Calculated properties

DFT (PBE) run on Ga2AlSbAs2 [No. 119] finished: single-crystal elastic constant C44 = 44.01 GPa, Poisson's ratio (Hill) = 0.240, empirically predicted hardness H_V = 5.362 GPa, aggregate compressional wave velocity V_P = 4.688 km/s, aggregate shear-wave velocity V_S = 2.742 km/s, Debye temperature derived from elastic moduli = 306.9 K
r2SCAN meta-GGA run on Ti3V2N5 [No. 166], under 10 GPa pressure finished: ΔV/V = -2.988 %
r2SCAN+rVV10 run on Sb2Te3 [R-3m], -1.5% biaxial strain in the (0001) plane finished: volume = 32.5 Å³/atom; vs experiment: unstrained Sb2Te3 (R-3m): volume 31.24 Å³/atom (diffraction)
PW91 run on NaMnH4 [No. 65] (remark: doubtful: it includes the strain energy of another functional's geometry) finished: formation energy per atom = -0.02 eV/atom